DFT results

WMoAl10 [P312, #149] by GGA-PBE => a-axis lattice constant 4.915 angstrom, cell parameter along the c axis 8.890 angstrom
Zr2InC [P63/mmc], Mg substituting for In, under -3% of biaxial strain in the (0001) plane (on the ordered crystal's own axes), 12.5% Mg by GGA-PBEsol => a-axis lattice constant 3.225 angstrom, cell parameter along the c axis 15.28 angstrom, mean dopant-site bond length (CN = 12) 3.204 angstrom, lattice volume change on a per-atom basis 0.560 %
R-phase bismuth ferrite, Pb incorporated on the Bi sublattice (Pb_Bi), sublattice concentration 1/6 by GGA-PBEsol => a-axis lattice constant 5.522 angstrom, cell parameter along the c axis 13.58 angstrom, mean dopant-site bond length (CN = 6) 2.533 angstrom, lattice volume change on a per-atom basis -1.191 %
GeSb2Te4 (GST124) [R3m, #160], I incorporated on the Te sublattice (I_Te) (next to 3 Ge and 3 Sb), 6.25% I-doped by rev-vdW-DF2 => a-axis lattice constant 4.318 angstrom, cell parameter along the c axis 40.85 angstrom, mean dopant-site bond length (CN = 6) 3.242 angstrom, lattice volume change on a per-atom basis 0.768 %
La4BiSb [I4mm, #107] by GGA-PBE => a-axis lattice constant 4.686 angstrom, cell parameter along the c axis 18.39 angstrom, density 7.288 g/cm³, average nearest-neighbor distance 3.347 angstrom, minimum nearest-neighbour distance 3.314 angstrom
Cu2GaScO4 [P-3m1, #164], In incorporated on the Ga sublattice (In_Ga), sublattice concentration 1/4 by GGA-PBEsol => a-axis lattice constant 3.136 angstrom, cell parameter along the c axis 11.39 angstrom, mean dopant-site bond length (CN = 6) 2.167 angstrom, lattice volume change on a per-atom basis 2.810 %
HfZr4N5 [R-3m, #166], Sn incorporated on the Zr sublattice (Sn_Zr) (site 1 of 2), 8.33% Sn-doped by GGA-PBEsol => a-axis lattice constant 3.219 angstrom, cell parameter along the c axis 39.57 angstrom, mean dopant-site bond length (CN = 6) 2.273 angstrom, lattice volume change on a per-atom basis 1.038 %
Ti2Ag [I4/mmm, #139] by GGA-PBE => a-axis lattice constant 2.943 angstrom, cell parameter along the c axis 12.04 angstrom, density 6.486 g/cm³, average nearest-neighbor distance 2.844 angstrom, minimum nearest-neighbour distance 2.796 angstrom; vs measured: a = 2.96, c = 11.85 Å (MoSi2 type (C11b), converted to the accepted unit cell)
Mo2SSeTe2 [P3m1, #156] by PBE+D3(BJ) => a-axis lattice constant 3.348 angstrom, cell parameter along the c axis 13.05 angstrom
Sr2SnS4 [Ama2, #40] by GGA-PBE => a-axis lattice constant 10.12 angstrom, b-axis length 10.53 angstrom, cell parameter along the c axis 7.323 angstrom; vs measured: a = 9.977, b = 10.311, c = 7.243 Å (powder X-ray diffraction, on the paper's own axes)
Sc2BiAlO6 [R3, #146] by GGA-PBE => a-axis lattice constant 5.394 angstrom, cell parameter along the c axis 14.57 angstrom
MgZnO2 [P3m1, #156], Cu incorporated on the Mg sublattice (Cu_Mg) (site 1 of 3), sublattice concentration 1/9 by GGA-PBEsol => a-axis lattice constant 3.261 angstrom, cell parameter along the c axis 15.43 angstrom, mean dopant-site bond length (CN = 4) 1.977 angstrom, lattice volume change on a per-atom basis -0.134 %